Comparing methods with experiment: volume

### rock-salt NaBr
| source | value | notes |
|---|---|---|
| r2SCAN0 | 26.2 Å³/atom | calculated |
| PBE | 27.49 Å³/atom | calculated |
| PBEsol | 26.03 Å³/atom | calculated |
| r2SCAN+D3(BJ) | 25.58 Å³/atom | calculated |
| HSE06 | 26.91 Å³/atom | calculated |
| PBE0 | 26.85 Å³/atom | calculated |
| LDA | 24.28 Å³/atom | calculated |
| SevenNet-l3i5 (machine-learned potential) | 27.54 Å³/atom | calculated |
| expt. | 26.64 Å³/atom | diffraction |

### EuIn2 (P63/mmc)
| source | value | notes |
|---|---|---|
| PBE | 28.62 Å³/atom | calculated |
| r2SCAN | 28.16 Å³/atom | calculated |
| expt. | 28.11 Å³/atom | diffraction |

### Pr3Fe5O12 (Ia-3d)
| source | value | notes |
|---|---|---|
| r2SCAN+U | 12.81 Å³/atom | calculated |
| expt. | 12.59 Å³/atom | 298 K, diffraction |

### C7H10O5 (P1)
| source | value | notes |
|---|---|---|
| rVV10 | 8.341 Å³/atom | calculated |
| MACE-MPA-0+D3(BJ) (machine-learned potential) | 9.359 Å³/atom | calculated |
| r2SCAN+rVV10 | 8.25 Å³/atom | calculated |
| BEEF-vdW | 9.105 Å³/atom | calculated |
| expt. | 8.71 Å³/atom | 100 K, diffraction |